DFT results

With optB86b-vdW, we obtain for Mo5Ge3 in P63/mcm a unit cell dimension a of 7.415 Å and a c of 5.115 Å.
Calculations on Ce6Si4S17 in P-1 with revPBE yield a unit cell dimension a of 9.118 Å, a b-axis lattice constant of 10.195 Å, a c of 14.587 Å, a unit-cell parameter α of 82.18 degrees, a crystallographic angle β of 86.35 degrees and a γ of 89.06 degrees.
Calculations on zinc oxide with DFT-HSE06 yield a unit cell dimension a of 3.253 Å and a c of 5.225 Å. In the lab, ZnO (P63mc) shows a = 3.25, c = 5.206 Å (wurtzite, powder, biosynthesised at pH 12, crystallite size about 15 nm, X-ray diffraction).
Calculations on CsCuZrS3 in Cmcm with vdW-DF-cx yield a unit cell dimension a of 3.744 Å, a b-axis lattice constant of 15.211 Å and a c of 9.747 Å. As measured, it has a = 3.781 Å (single crystal, 293 K, single-crystal X-ray diffraction, on the paper's own axes).
With r²SCAN+rVV10, we obtain for Ba9SrTi10O30 in P4 a unit cell dimension a of 8.856 Å and a c of 8.094 Å.
Calculations on rock-salt lanthanum nitride in Fm-3m with HSEsol yield a unit cell dimension a of 5.254 Å. Experimentally, it has a = 5.3 Å (NaCl type).
Calculations on scheelite-type sodium periodate with HSE06+D3 yield a unit cell dimension a of 5.267 Å and a c of 11.674 Å. Experiment gives NaIO4 (I41/a) a = 5.34, c = 11.956 Å (scheelite, 303 K, X-ray powder diffraction).
Calculations on CsTmZnTe3 in Cmcm with DFT-HSE06 yield a unit cell dimension a of 4.393 Å, a b-axis lattice constant of 17.209 Å and a c of 11.598 Å. As measured, it has a = 4.347, b = 16.712, c = 11.516 Å (153 K, diffraction, on the paper's own axes).
With optB88-vdW, we obtain for scacchite (manganese(II) chloride) a unit cell dimension a of 3.669 Å and a c of 17.443 Å. Experimentally, it has a = 3.709, c = 17.59 Å (CdCl2 type, 298 K).
Calculations on gadolinium monosilicide in Pnma with DFT-r2SCAN yield a unit cell dimension a of 7.962 Å, a b-axis lattice constant of 3.872 Å and a c of 5.786 Å. Experiment gives it a = 7.973, b = 3.858, c = 5.753 Å (diffraction, on the paper's own axes).
Calculations on orthorhombic cesium lead bromide in Pnma with r²SCAN+D4 yield a unit cell dimension a of 8.436 Å, a b-axis lattice constant of 11.762 Å and a c of 8.049 Å. Experiment gives it a = 5.874 Å (perovskite, on the paper's own axes).
With DFT-r2SCAN, we obtain for CeRh3 in Pm-3m a unit cell dimension a of 4.032 Å. In the lab, it shows a = 4.02 Å (Cu3Au type).
With vdW-DF2, we obtain for sulvanite copper niobium sulfide in P-43m a unit cell dimension a of 5.696 Å. Measurements on Cu3NbS4 (P-43m) find a = 5.5 Å (X-ray diffraction).
Calculations on EuPd2Si2 in I4/mmm with PBE+D3 yield a unit cell dimension a of 4.167 Å and a c of 9.945 Å. As measured, it has a = 4.24, c = 9.863 Å (300 K, powder X-ray diffraction).
With DFT-r2SCAN, we obtain for cubic titanium tetrabromide a unit cell dimension a of 11.584 Å. In experiments on it, a = 11.27 Å (D1_1 (SnI4 type), diffraction).
With DFT-PBE, we obtain for Tl2Cd2(SO4)3 in P213 a unit cell dimension a of 10.605 Å. In experiments on it, a = 10.421 Å (295 K, diffraction).